First-principles data

Within DFT (LDA), Cs2K2Mg4SbP3 in I4mm is found to have a formation enthalpy of -0.66 eV atom⁻¹. Within PET-MAD-S 1.6 (machine-learned potential), K2 Na1 P1 in Fm-3m, cubic is found to have a formation enthalpy of -0.22 eV atom⁻¹. Ga4NAs2P in R3m was studied in DFT (LDA), where its formation enthalpy equals -0.24 eV atom⁻¹. Al1 Au4 Mg3 in P4/mmm, tetragonal was studied in hybrid DFT (HSE06) (remark: doubtful: it includes the strain energy of another functional's geometry), where its formation enthalpy equals -0.53 eV atom⁻¹. K2LaBiS4 in P2/m was studied in DFT-PBEsol, where its formation enthalpy equals -1.39 eV atom⁻¹. Mg2 Se3 Te1 Zn2 in Cm, monoclinic was studied in DFT (r2SCAN), where its formation enthalpy equals -1.06 eV atom⁻¹. Within SevenNet-0 (machine-learned potential), NbNi2Mg in P4/mmm is found to have a formation enthalpy of -0.27 eV atom⁻¹. Within optB88-vdW, Ba3 Br2 Cl4 in Amm2, orthorhombic is found to have a formation enthalpy of -2.79 eV atom⁻¹. K2 O6 Te1 Ti1 in Fm-3m, cubic was studied in DFT-PBEsol, where its formation enthalpy equals -2.00 eV atom⁻¹. Within hybrid DFT (HSE06), Ca1 La2 N1 Sn1 in P4/mmm, tetragonal is found to have a formation enthalpy of -1.06 eV atom⁻¹. Within MS0, B4 Ti1 Y1 in Pmmm, orthorhombic (1 + 1 superlattice) (remark: doubtful: it includes the strain energy of another functional's geometry) is found to have a formation enthalpy of -0.71 eV atom⁻¹. Cu4 In1 Mg1 in F-43m, cubic was studied in DFT (LDA), where its formation enthalpy equals -0.13 eV atom⁻¹. Within RPA@r²SCAN, Ag1 Al1 Ti1 in P6_3/mmc, hexagonal is found to have a formation enthalpy of -0.16 eV atom⁻¹. Within r²SCAN+D3(BJ), Au4 Si1 in I-42m, tetragonal is found to have a formation enthalpy of -0.01 eV atom⁻¹. Within TM, C15 ZrCo2 in Fd-3m is found to have a formation enthalpy of -0.29 eV atom⁻¹. In experiments on ZrCo2 (Fd-3m), the formation enthalpy is -107 kJ/mol (298 K, direct synthesis calorimetry). Sn4S3Se in C2/m was studied in AM05, where its formation enthalpy equals -0.40 eV atom⁻¹.